First-principles data

At the SevenNet-l3i5 (machine-learned potential) level, tetragonal In2 La1 Pd1 Pt1 (P4/nmm, #129) shows an average volume per atom of 23.0 Å³ per atom.
According to r2SCAN, monoclinic Al2 Ba1 O6 Sn1 (P2_1/c, #14) (under 2.5 GPa pressure) has an average volume per atom of 13.0 Å³ per atom.
At the PBEsol level, monoclinic Ag1 Ni4 Pd1 Sn8 (C2/m, #12) (ε_biax = -3% in the (001) plane) shows an average volume per atom of 18.6 Å³ per atom.
Experimentally, C18H12N2O2 (P-1) has a volume of 9.83 Å³/atom (diffraction). According to r2SCAN+D3(BJ), C18H12N2O2 (P-1) has an average volume per atom of 9.4 Å³ per atom.